Nb2CAs MAX phase: theory against experiment

Lattice constant a: calculated: DFT (PBEsol) 3.301 Å; vdW-DF2 3.434 Å; MS2 3.314 Å; DFT (LDA) 3.282 Å; OFR2 3.334 Å; BEEF-vdW 3.338 Å; DFT (PBE) 3.333 Å; AM05 3.29 Å; HSE06+D3 3.267 Å; DFT (r2SCAN) 3.344 Å; r²SCAN0 3.322 Å; hybrid DFT (HSE06) 3.315 Å; RPBE 3.352 Å; PBE0 3.317 Å | experiment: 3.322 Å (293 K, powder XRD); 3.31 Å (MAX phase); 3.324 Å (powder, X-ray diffraction)
Bulk modulus: calculated: BEEF-vdW 201 GPa; DFT (PBEsol) 223 GPa; DFT (LDA) 233 GPa; HSE06+D3 251 GPa; DFT (PBE) 206 GPa; r²SCAN, Reuss's bound at 300 K 208 GPa; PET-MAD, Reuss's bound at 300 K, on a structure that the potential relaxed and DFT didn't 183 GPa; optB86b-vdW 214 GPa; DFT (r2SCAN) 216 GPa; LAK 203 GPa; PBE+D3 222 GPa; hybrid DFT (HSE06) 230 GPa; vdW-DF3-opt2 214 GPa; PBE0 231 GPa | experiment: 224 GPa (MAX phase)
Lattice constant c: calculated: DFT (r2SCAN) 11.88 Å; optB86b-vdW 11.93 Å; PBE0 11.84 Å; r²SCAN0 11.79 Å; DFT (LDA) 11.83 Å; r²SCAN+D3 11.84 Å; LAK 12 Å; DFT (PBE) 12.01 Å; rVV10 12.07 Å; vdW-DF2 12.16 Å; r²SCAN+rVV10 11.87 Å; hybrid DFT (HSE06) 11.85 Å; DFT (PBEsol) 11.89 Å; B3LYP 11.93 Å | experiment: 11.911 Å (293 K, powder XRD); 11.9 Å (MAX phase); 11.904 Å (powder, X-ray diffraction)